First-principles data

Crystal; Space group; System; Functional; Remark; Result; measured
Al5 Ru2 Ti1; Cm, No. 8; -; r²SCAN+rVV10; -; formation energy -0.3 eV per atom; -
C2 Ta1 Zr2; C2/c, No. 15; -; PET-OMat-S (machine-learned potential); -; lowest optical phonon at the zone centre (negative if imaginary) 124.8 cm⁻¹; -
NpCuPO; P4/nmm; +2.4% uniaxial strain along [001]; DFT (PBEsol); -; "density of states within about 0.2 eV of the Fermi level 1.335 states/eV per atom; spin polarisation near the Fermi level 95.25 %; largest spin moment on one atom 3.195 μB; energy relative to the unstrained cell 3.373 meV/atom; uniaxial stress, positive in tension 3.496 GPa"; -
TiFeNi2; I4/mmm; -; WC; -; calculated band gap 0.0 eV; -
Hf1 In1 Zr6; Cmmm, No. 65; Cmmm order; hybrid DFT (HSE06); doubtful: it includes the strain energy of another functional's geometry; energy relative to the P4/mmm order 15.65 meV/atom; -
Cl1 Cu1 I1; P-1, No. 2; P-1 order with 62% unlike pairs; DFT-LDA; doubtful: it includes the strain energy of another functional's geometry; energy relative to the P-1 order with 54% unlike pairs 29.69 meV/atom; -
C5H10N2O5; C2/c; -; r²SCAN+D3(BJ); -; volume 9 Å³ per atom; volume 8.90 Å³/atom (150 K, diffraction)
Cd2 Te7 Zn5; R3m, No. 160; -0.5% biaxial strain in the (0001) plane; hybrid DFT (HSE06); -; calculated smallest direct gap 1.785 eV; -
P1 Pd6 Te2; I4mm, No. 107; -; DFT (PBEsol); -; volume 18 Å³ per atom; -
Au2 Ni1 Pd3; P4/mmm, No. 123; on the lattice of Pd3NiCu2; MS0; -; net magnetic moment 0.2 μB per atom; -
Li1 Mn2 P2 Yb1; P-3m1, No. 164; -; DFT (r2SCAN); "not the ground state; doubtful"; bulk modulus 122 GPa; -
Cu2HgSnSTe3; Cm; +1% uniaxial strain along [010]; DFT (r2SCAN); -; "longest distance from Hg to its first shell of neighbours 2.840 Å; mean transverse strain -0.300 %"; -
Mn1 Ni4 Pt2; C2/m, No. 12; -; hybrid DFT (HSE06); doubtful: it includes the strain energy of another functional's geometry; formation energy -0.3 eV per atom; -
Cr2Pt9Cu; I4/mmm; I4/mmm order with 67% unlike pairs; DFT (PBEsol); -; formation energy -0.2 eV per atom; -
HfTi2N2; Immm; -; vdW-DF3-opt1; -; volume 12 Å³ per atom; -
N1 O2 Sr1 Ta1; P4mm, No. 99; -; TASK; -; hole mass (harmonic mean over directions) 0.500 m_e; -
TaW2; Fd-3m; -; DFT-LDA; -; volume 17 Å³ per atom; -
C1 Si5; C222, No. 21; +1.5% biaxial strain in the (010) plane; DFT (PBEsol); -; volume 17 Å³ per atom; -
CdSn4Se5; I4/mmm; -; PET-OMat-S (machine-learned potential); -; formation energy -0.4 eV per atom; -
Na2TaVS4; P-6; -; MS0; -; energy relative to the P-6m2 order -6.896 meV/atom; -
Mg2 Ni1; Fm-3m, No. 225; -; DFT (r2SCAN); -; "lattice constant a 6.085 Å; density 3.163 g/cm³; mean distance to the nearest neighbour 2.635 Å"; Mg2 Ni1 (hexagonal, P6222): density 3.43 g/cm³ (calculated from unit cell)
Al3 As1 In1 N3; P3m1, No. 156; -; SCAN+rVV10; -; density of states within about 0.2 eV of the Fermi level 0.114 states/eV per atom; -
Al2 S1 Se2; Cc, No. 9; +1% uniaxial strain along [001], other dimensions held; hybrid DFT (HSE06); -; "mean distance to the nearest neighbour 2.281 Å; shortest distance from Al to its first shell of neighbours 2.182 Å; longest distance from Al to its first shell of neighbours 2.444 Å"; -
C10H18Br2N4Te2Sn; P-1, No. 2; -; DFT-LDA; doubtful: it includes the strain energy of another functional's geometry; formation energy -0.3 eV per atom; -